First-principles data

FeCr$_3$C$_4$ (space group Pmmm, #47) / PET-OMat-S (machine-learned potential) / E$_{form}$ 0.22 eV atom⁻¹
SrNi2As2 (space group I4/mmm), +2.4% biaxial strain in the (001) plane / PBE / strain component in the direction normal to (001) -4.065 %
CoCu$_2$Ni (space group Cmmm, #65) / PBE / total magnetic moment per atom 0.51 μB/atom
rock-salt LaTe (space group Fm-3m) / MACE-MPA-0 (machine-learned potential) / mean atomic volume 34.1 Å³/atom; vs experimental value: volume = 32.91 Å³/atom (diffraction)
Ru$_4$Ge$_3$Si (space group R3, #146), -2.25% biaxial strain parallel to (0001) / GW (G0W0@PBE) (remark: doubtful) / computed VBM–CBM gap 0.20 eV
full-Heusler AlTaFe$_2$ (space group Fm$\bar{3}$m, #225) / SevenNet-l3i5 (machine-learned potential) / mean atomic volume 12.9 Å³/atom
Ti$_3$Si$_3$N$_8$ (space group P$\bar{6}$, #174), fixed Zr$_3$Si$_3$N$_8$ cell / PBEsol / computed VBM–CBM gap 1.59 eV
Sn$_2$SSe, 2D sheet, in-plane uniaxial ε = +3.2%, ⊥ shortest lattice translation / PBE / E(ε) − E(0) 0.966 meV per atom / uniaxial stress as force per unit width (positive for tension) 0.529 N/m
BaPbTi$_2$O$_6$ (space group P4/mmm, #123), fixed SrPbTi$_2$O$_6$ cell / PBE / average nearest-neighbor distance 2.134 Å / ⟨d$_{NN}$⟩ (Ba site, 12-fold coordination) 2.812 Å
SnGeBi$_4$Te$_8$, 2D sheet / PBEsol / hole conductivity effective mass (directional harmonic mean) 0.565 m0
CuMgS$_2$ (space group C2/m, #12) / PBEsol / mean atomic volume 16.9 Å³/atom
alpha-germanium nitride, -1.6% biaxial strain parallel to (0001) / PBE / mean atomic volume 12.5 Å³/atom
HfZrGe$_2$O$_8$ (space group Pmm2, #25) / PET-MAD-S 1.6+D3(BJ) (machine-learned potential) / mean atomic volume 10.5 Å³/atom
TeMoO$_6$ (space group P4/mbm, #127), at a pressure of 10 GPa / LDA (remark: doubtful) / electron effective mass m* 0.16 m0
Ba2ZrPbO6 (space group P4/mmm), +1% biaxial strain in the (110) plane, other dimensions held / PBE (remark: doubtful) / hole conductivity effective mass (directional harmonic mean) 1.219 m0
zinc-blende gallium phosphide / PBE / relative permittivity ε$_r$ (electronic contribution, averaged over directions) 10.64 / long-wavelength index of refraction (isotropic average) 3.262 / double refraction (n$_e$ − n$_o$) 0.000; vs experimental value: electronic permittivity = 9.1 (cubic), refractive index = 3.37 (sphalerite)
Na4LiBr5 (space group I4/mmm) / r²SCAN / electron effective mass m* 0.34 m0
CsMnP (space group P4/nmm), spins alternating (001) planes / PBEsol / lattice parameter a 3.807 Å / c lattice constant 12.12 Å / volumetric mass density 4.136 g/cm^3 / average nearest-neighbor distance 2.645 Å; vs experimental value: CsMnP (P4/nmm): a = 4.304 Å (295 K, neutron powder diffraction)
ZrRuC (space group P$\bar{6}$2m, #189), (11$\bar{2}$0) biaxial strain, ε$_∥$ = +2.4%, ε$_⊥$ = 0 / PBE / DOS within ~0.2 eV of E$_F$ 0.500 states/eV per atom / E(ε) − E(0) 24.51 meV per atom / mean in-plane stress (negative in compression) 12.31 GPa
SrAl$_2$ZrO$_6$ (space group P4/mmm, #123), fixed BaAl$_2$ZrO$_6$ cell / HSE06@PBE / computed E$_g$^dir 4.237 eV
Cr3Si (space group Pm-3n), +2% biaxial strain in the (110) plane / LDA (VWN) / DOS within ~0.2 eV of E$_F$ 0.716 states/eV per atom
HfZrO4 (space group P21/c) / PBEsol (remark: doubtful: it includes the strain energy of another functional's geometry) / relative energy vs. the C2/m polymorph 5.85 meV per atom
magnesium manganite (MgMn$_2$O$_4$) (space group Fd$\bar{3}$m, #227) / LDA / mean atomic volume 9.4 Å³/atom; vs experimental value: MgMn2O4 (I41/amd): volume = 10.88 Å³/atom (diffraction)
L1₁-ordered PtCu, +2% uniaxial deformation along [0001] / PET-OMat-S (machine-learned potential) / mean atomic volume 14.1 Å³/atom